sodium manganese dioxide (NaMnO2) (P-1) by r2SCAN -> largest on-site spin moment 3.264 μB; vs lab value: ordered moment = 2.92 μB (for Mn, neutron powder diffraction)
zinc metastannate (ZnSnO3) (R-3), on the lattice of ZnGeO3 by HSE06@PBE -> calculated VBM–CBM gap 4.22 eV; vs lab value: unstrained ZnSnO3 (R-3): band gap = 3.7 eV (powder, optical absorption)
yttrium chromate(V) (YCrO4) (I41/a), +2% biaxial strain in the (001) plane by SCAN -> calculated VBM–CBM gap 0.00 eV
Bi2Te3, sheet, +2% biaxial strain in its plane by PBEsol (remark: without LO-TO splitting) -> highest optical phonon frequency at Γ 141 cm⁻¹
GdYSi4 (I-4m2) by PBEsol -> lattice constant a 3.952 Å, length of lattice vector c 14.42 Å, density ρ 5.287 g/cc, average nearest-neighbour interatomic distance 2.565 Å, distance from yttrium to the closest atom in its first coordination shell 3.034 Å, d_max from Y to its first coordination shell 3.119 Å
ordered Ga0.5In0.5BN2 (P4/mmm) by r2SCAN -> average DOS within approximately ±0.2 eV of the Fermi level 0.085 states/eV per atom
cubic CsPbBr3 (Pm-3m), +1.8% shear strain between [110] and [001] by PET-OMAD-S (machine-learned potential) -> strain energy per atom 0.113 meV atom⁻¹, shear stress 0.052 GPa
BaCrO3 (Pm-3m), on the lattice of BaMoO3 by PBEsol -> total magnetic moment per atom 0.40 Bohr magnetons per atom
Sc5InN6 (Cmmm), -3% biaxial strain in the (001) plane by PBE -> calculated Eg^dir 0.382 eV
TaVCSi (R3m) by PBEsol (remark: doubtful: it includes the strain energy of another functional's geometry) -> E_f -0.48 eV/atom
germanium(IV) bromide (GeBr4) (P-43m), +4.5% biaxial strain in the (001) plane by r2SCAN+D3(BJ) (remark: doubtful) -> hole conductivity effective mass (directional harmonic mean) 2.512 m_e
cesium strontium chloride (CsSrCl3) (Cmcm) by PBEsol+D3(BJ) (remark: doubtful: it relaxed to a cell whose proportions differ from the given one's by over 8%) -> me* 0.66 m_e